DFT results

Q: What does AM05 give for C-site O in Ti2CN (space group R-3m, #166) (1 in 7) (remark: doubtful: it includes the strain energy of another functional's geometry)?
A: The ΔE_sub is -3.59 eV.

Q: What does DFT (PBEsol) give for Si-site In in NbSiAs (space group P4/nmm, #129) (1 in 8)?
A: The ΔE_sub is 2.11 eV.

Q: What does DFT (PBE) give for GeSiO4 (space group C222_1, #20)?
A: The cell parameter a is 7.179 angstrom, the b is 7.186 angstrom, the cell parameter along the c axis is 7.119 angstrom, the calculated density is 2.979 g cm⁻³, the ⟨dNN⟩ is 1.655 angstrom and the mean separation ⟨d⟩ between germanium and its 4 closest neighbors is 1.756 angstrom.

Q: What does r2SCAN meta-GGA give for TaNbP2(010) (space group Pc, #7) (18.7 Å film)?
A: The specific surface energy is 2.32 J/m².

Task: estimate the PW91 result for γ-MoNi3(100) (8.5 Å film).
Answer: workfunction 4.81 eV

Task: estimate the DFT-LDA result for BaPtP (space group P213).
Answer: DOS within ~0.4 eV of EF 0.395 states/eV per atom

Task: estimate the DFT (PBEsol) result for monoclinic CuF2 (space group P21/c).
Answer: cell parameter a 3.158 angstrom, b 4.625 angstrom, cell parameter along the c axis 5.409 angstrom, calculated density 5.009 g cm⁻³, ⟨dNN⟩ 1.920 angstrom and angle β between the conventional lattice vectors a and c 121.6 degrees
As measured, CuF2 (P21/c) has a = 3.302, b = 4.56, c = 5.352 Å (295 K, powder X-ray diffraction, on the paper's own axes) and a density of 4.85 g/cm³.

Q: What does HSE06 hybrid DFT give for B1 calcium selenide(110) (4.2 Å film)?
A: The electron affinity χ is 2.19 eV.
Measurements on CaSe (Fm-3m) find an electron affinity of 2.32 eV (temperature dependence of conductivity and thermionic emission).

Task: estimate the DFT-LDA result for a two-dimensional crystal of tolbachite (copper(II) chloride) (2 layers).
Answer: maximum spin magnetic moment on a single atom 0.372 Bohr magnetons

Task: estimate the DFT (PBE) result for Ba-site K in BaSrTiSnO6 (space group F-43m, #216) (1 in 4) (remark: doubtful: it includes the strain energy of another functional's geometry).
Answer: ΔE_sub 4.07 eV

Q: What does DFT (PBEsol) give for neutral Ti on the Ga site in L10 TiGa (space group P4/mmm, #123) (32-atom cell)?
A: The average outward displacement of the defect's nearest neighbors is -0.002 angstrom and the greatest distance moved by any host atom is 0.028 angstrom.

Task: estimate the DFT (PBE) result for MgZn3S3Te (space group Amm2, #38).
Answer: mean separation ⟨d⟩ between magnesium and its 4 closest neighbors 2.510 angstrom